| Compound | Symmetry | System | Method | Remark | Result | experiment |
|---|---|---|---|---|---|---|
| CdTe₂ | Pbca | temperature: 600, bands: hse06, carriers: holes, doping: 19 | perturbation theory (r²SCAN) | - | high-frequency dielectric constant used as input to AMSET 12.3 | - |
| Cu₃Ga₂O₆Sc | P-3m1 | - | DFT-HSE06 | with a line 85% as strong at 621 cm⁻¹ | HSE06 frequency of the most intense IR mode 394 cm⁻¹ | - |
| tungsten diphosphide | Cmce | - | rev-vdW-DF2 | - | calculated energy gap 0.00 eV | WP2 (Cmc21): band gap 0 eV (a metal, no gap) |
| Be₂CoCuO₄ | P-3m1 | temperature: 300 | r²SCAN+U | - | lattice thermal conductivity along the most conductive direction at 300 K (BTE, r2SCAN+U) 154.07 W/m·K; directionally averaged isotopically pure lattice thermal conductivity κ_lat at 300 K from the Boltzmann transport equation with r²SCAN+U 126.77 W/m·K; 4-phonon to total scattering rate ratio τ_4ph⁻¹/τ_tot⁻¹ for heat-carrying modes (phonon BTE, r2SCAN+U, 300 K) 5.7 %; Λ50 (r2SCAN+U phonon BTE, 300 K) 84.3 nm; κph,a (300 K, r2SCAN+U BTE) 154.07 W/m·K; lattice thermal conductivity along the b axis at 300 K (BTE, r2SCAN+U) 154.07 W/m·K | - |